DFT results

Task: estimate the EAM (force field) result for WPt6Cu5 (Cmmm, #65) (remark: doubtful: it relaxed to a cell whose proportions differ from the given one's by over 8%).
Answer: volume 13 Å³ per atom

Task: estimate the PET-OMAD-S+D3(BJ) (machine-learned potential) result for RbKAgAs (P21/m, #11).
Answer: volume 28 Å³ per atom

Q: What does r2SCAN+D3(BJ) give for Nb2Sn3S7Se3 (Cm, #8)?
A: The volume is 24 Å³ per atom.

Task: estimate the GGA-PBEsol result for SnPbGe6Se6Te2 (Pm, #6).
Answer: volume 24 Å³ per atom

Task: estimate the GGA-PBEsol result for PdAg (P-6m2, #187).
Answer: volume 16 Å³ per atom

Q: What does GGA-PBEsol give for Sr2Zn4AlSn3 (P-4m2, #115)?
A: The volume is 23 Å³ per atom.

Task: estimate the GGA-PBEsol result for Co2NiB (I-4, #82).
Answer: volume 9 Å³ per atom

Task: estimate the PET-OMat-S (machine-learned potential) result for ordered Ga0.6Al0.4P (C2, #5).
Answer: volume 21 Å³ per atom

Q: What does PET-OMAD-S (machine-learned potential) give for Ba5Mg4In4 (C2/m)?
A: The volume is 34 Å³ per atom.

Q: What does r²SCAN give for Ca3EuGe2As4 (Cm, #8)?
A: The volume is 25 Å³ per atom.

Task: estimate the HSE result for Cd2GeTe4 (I-42m).
Answer: volume 36 Å³ per atom

Q: What does EAM (force field) give for WPt12 (Im-3, #204)?
A: The volume is 16 Å³ per atom.

Task: estimate the r²SCAN result for MgCdZn8O10 (Cmmm, #65).
Answer: volume 10 Å³ per atom

Q: What does MACE-MPA-0 (machine-learned potential) give for TiV5 (Cmmm)?
A: The volume is 14 Å³ per atom.

Task: estimate the r²SCAN result for Fe5Co3 (Im-3m, #229).
Answer: volume 11 Å³ per atom

Task: estimate the PET-MAD-S 1.6 (machine-learned potential) result for Y4N2Te3 (C2/m, #12).
Answer: volume 26 Å³ per atom

Q: What does GGA-PBEsol give for NbPt2 (Fmmm, #69)?
A: The volume is 16 Å³ per atom.
Experimentally, NbPt2 (Immm) has a volume of 15.60 Å³/atom (diffraction).

Q: What does r²SCAN give for scandium sesquitelluride (R-3, #148)?
A: The volume is 31 Å³ per atom.
As measured, Sc2Te3 (Fddd) has a volume of 29.41 Å³/atom (298 K, diffraction).

Task: estimate the PET-OMat-S (machine-learned potential) result for InGaAl2B2P6 (P1, #1).
Answer: volume 18 Å³ per atom

Task: estimate the PET-OMat-S (machine-learned potential) result for TiMo3 (Fm-3m, #225).
Answer: volume 16 Å³ per atom

Task: estimate the GGA-PBEsol result for TiNbMo4 (Cmmm, #65).
Answer: volume 16 Å³ per atom

Task: estimate the MACE-MPA-0 (machine-learned potential) result for SrRuGe3 (P63/mmc, #194).
Answer: volume 20 Å³ per atom

Q: What does r²SCAN give for ScLiSe2 (P-421m, #113)?
A: The volume is 21 Å³ per atom.

Task: estimate the GGA-PBEsol result for In3BiTe (P21/m, #11).
Answer: volume 30 Å³ per atom

Task: estimate the EAM (force field) result for Co3Pt2Cu7 (P2/m, #10).
Answer: volume 12 Å³ per atom

Q: What does GGA-PBEsol give for CsTl2NbTe3Se (Cm, #8)?
A: The volume is 36 Å³ per atom.

Task: estimate the r2SCAN+SOC result for LaYCu2S2Te2 (Pc).
Answer: volume 23 Å³ per atom

Task: estimate the EAM (force field) result for Pt8AgAu (P2/m, #10).
Answer: volume 15 Å³ per atom

Task: estimate the PET-MAD-S 1.6 (machine-learned potential) result for ordered In0.75Ga0.25Sb (Amm2, #38).
Answer: volume 35 Å³ per atom

Task: estimate the r2SCAN+SOC result for Ba8CuGa2 (C2/m, #12).
Answer: volume 43 Å³ per atom

Q: What does r²SCAN give for MgCu5 (C2/m)?
A: The volume is 12 Å³ per atom.

Q: What does GGA-PBEsol give for Mg4HfZrPb2 (P4/mmm)?
A: The volume is 21 Å³ per atom.